Benchmark for TiFeCoSn (F-43m)

Lattice constant a. Calculations give 5.985 Å with PBEsol. Measurements give 6.069 Å (polycrystal, 295 K, powder XRD).